filled skutterudite LaFe4P12, +1.5% (001) biaxial strain | MACE-MPA-0 (machine-learned potential) | volume per atom 14.4 Å^3/atom [experiment: unstrained LaFe4P12 (Im-3): volume = 14.13 Å³/atom (diffraction)]
LuYSc2O6 (space group #123) | PBE | calculated density 5.860 g cm⁻³ | mean distance to the closest neighbouring atom 2.162 Å | cell length a 5.649 Å | lattice constant c 3.994 Å | average distance from the Sc site to its 6 nearest neighbors 1.997 Å
SnSiO4 (space group Cmmm), +0.75% biaxial strain in the (001) plane | PBE | strain energy 1.151 meV per atom | average in-plane stress (σxx + σyy)/2 (tensile > 0) 2.734 GPa
TaSnSe4 (space group #10) | PBE+D3(BJ) | volume per atom 24.2 Å^3/atom
fluorite cadmium difluoride | PBE+D3 | volume per atom 13.6 Å^3/atom [experiment: volume = 13.03 Å³/atom (diffraction)]
ScBiFe2O6 (space group #146), FM | PBEsol | net magnetization 0.60 μ_B/atom
yttrium indate (YInO3) (space group #161) | MACE-MPA-0 (machine-learned potential) (remark: without LO-TO splitting) | maximum zone-center phonon frequency (no LO-TO splitting) 567 cm^-1 [experiment: YInO3 (P63cm): highest zone-centre phonon = 611 cm⁻¹ (powder, 295 K, Raman)]
CaMgSeTe (space group #160) | PBE | calculated minimum direct band gap 1.845 eV
Y3ScCu4 (space group Im-3m), -1.5% biaxial strain in the (001) plane | PBE | calculated density 5.914 g cm⁻³ | mean distance to the closest neighbouring atom 2.955 Å | minimum distance from Y to its nearest neighbors 2.955 Å | largest Y–ligand distance in the first coordination shell 2.955 Å | perpendicular strain ε⊥ along the (001) normal 1.424 %
NbSiCSn (space group #25) | PBEsol | density of states within about 0.2 eV of the Fermi energy 0.618 states/eV per atom | Fermi-surface average of vF 3.420 10⁵ m/s
PbZn3Se2Te2 (space group #8), +1.2% (010) biaxial strain | PBEsol | largest Se–ligand distance in the first coordination shell 2.473 Å | perpendicular strain ε⊥ along the (010) normal -0.926 %
GeY2Te4 (space group #119) | r²SCAN | calculated density 5.547 g cm⁻³ | mean distance to the closest neighbouring atom 3.040 Å | cell length a 6.131 Å | lattice constant c 12.12 Å | average distance from the Y site to its 6 nearest neighbors 3.063 Å
Ga3AlAs3P (space group #6) | PBEsol | heat of formation -0.36 eV atom⁻¹
YGe2SbTe5 (space group P3m1) | rev-vdW-DF2 | volume per atom 30.3 Å^3/atom
lithium nickel dioxide (LiNiO2) (space group #123) | vdW-DF | Debye temperature ΘD from the average sound velocity 684.8 K
CoV2S2Se2 (space group #8), -0.5% (001) biaxial strain | LDA | largest V–ligand distance in the first coordination shell 2.796 Å | perpendicular strain ε⊥ along the (001) normal 0.322 %
InSb (space group P-6m2) | PBE | density of states within about 0.2 eV of the Fermi energy 0.530 states/eV per atom
Li7TaO6 (space group #146), -1% strain applied along the [0001] axis | HSE06@PBE | calculated minimum direct band gap 6.742 eV
W2Mo5 (space group #12), at 2.5 gigapascals | PBEsol | volume per atom 15.3 Å^3/atom
Ga4Al2P5As (space group #25), at 1 gigapascals | PBEsol | volume per atom 20.4 Å^3/atom
AlInGa4P4As2 (space group #8), under biaxial strain of +2% in the (100) plane, other dimensions fixed | r²SCAN | electron effective mass 0.10 m_0
copper tungsten sulfide (Cu2WS4), isolated sheet, in-plane strain: +4%, biaxial | r²SCAN | ionization energy 5.92 eV
Cu2Co2PAs (space group #99) | PBEsol | calculated density 8.212 g cm⁻³ | mean distance to the closest neighbouring atom 2.244 Å | cell length a 3.385 Å | lattice constant c 6.192 Å | mean distance between the Co site and its first-shell neighbors 2.612 Å
TaW2N3 (space group #190) | PBE | density of states within about 0.4 eV of the Fermi energy 0.458 states/eV per atom